When substitutional Zr on the Bi site in NbBiK2O6 (Fm-3m) (1 of 4 replaced) is calculated with PBEsol, the ΔE_sub is -6.7 eV.

When the (111) surface of L12 AlCu3 (Pm-3m) (6.4 Å film) is calculated with PET-OMat-S (machine-learned potential), the surface energy per unit area is 1.3 J/m2.

We ran PBE+D3(BJ) on substitutional Cd on the In site in Ga3InSe3S (P3m1) (ε_biaxial = +2%, strain plane (0001) in the ordered-cell basis, doping level 1/4) and found that its calculated highest occupied to lowest unoccupied eigenvalue gap is 0.000 eV.

When substitutional Pb on the Li site in AuLiO (I4/mmm) (doped with 8.33% lead) is calculated with RPBE, the calculated widest band gap in the vicinity of the Fermi level is 0.705 eV and the calculated highest occupied to lowest unoccupied eigenvalue gap is 0.000 eV.

We ran rev-vdW-DF2 on a 2D sheet of BiSnSbTe4 (R3m) (1L nanosheet) and found that its ionization potential is 5.2 eV.

We ran PBE on SnSi3 (Pmma) and found that its electronic density of states near the Fermi level (within about 0.4 eV) is 0.145 states/eV per atom.

When the (11-20) surface of Li4CaMgSi2 (R3m) (4.5 Å film) is calculated with PBEsol, the conduction band minimum below the vacuum level is 2.9 eV.

We ran PBEsol on the VHf2CN2 (010) surface (Imm2) (8.9 Å slab) (remark: not the ground state; doubtful) and found that its electronic density of states near the Fermi level (within about 0.2 eV) is 0.361 states/eV per atom.

When the (111) surface of TiGa3 (Pm-3m) (6.8 Å film) is calculated with r2SCAN+SOC, the vacuum work function is 4.5 eV.

When a 2D sheet of ordered Sn0.5Ge0.5S2 (P2/m) (2L) is calculated with PBE+D3(BJ), the cleavage energy is 0.3 J/m2.

When M'-type TaYO4 is calculated with PBEsol, the lattice constant a is 5.103 Å, the unit-cell parameter b is 5.418 Å and the c-axis lattice parameter is 5.284 Å. As measured, it has a = 5.108 Å (powder XRD, on the paper's own axes).

When LiZrSiAs (P4/nmm) is calculated with PBEsol, the volume is 16 Å3/atom.

When ZrCuSiAs (P4/nmm) is calculated with PBEsol, the electronic density of states near the Fermi level (within about 0.2 eV) is 0.187 states/eV per atom.

We ran LDA on the (110) surface of B2 AlNi (Pm-3m) (22.5 Å film) (remark: doubtful: it includes the strain energy of another functional's geometry) and found that its surface energy per unit area is 2.1 J/m2.

We ran B3LYP on SnCdPbTeSe2 (Cm) (remark: doubtful: it includes the strain energy of another functional's geometry) and found that its energy relative to the composition-weighted average of PbCdSnTe3 and PbCdSnSe3 in their Cm forms is 8.852 meV atom⁻¹.

When α-Sn (Fd-3m) is calculated with PBEsol, the ν_H is 0.277, the longitudinal sound speed in the polycrystalline material is 3.542 km/s, the transverse elastic wave velocity in the polycrystal is 1.968 km/s and the Debye temperature derived from elastic moduli is 199.7 K. In the lab, Sn (Fd-3m) shows a Debye temperature of 210 K (gray). In the lab, Sn (I41/amd) shows a transverse speed of sound of 1.67 km/s (298 K). In the lab, Sn (phase not stated) shows a longitudinal speed of sound of 3.32 km/s (bulk (plate) velocity). In the lab, Sn (tetragonal, I41/amd) shows a Poisson's ratio of 0.33 (298 K).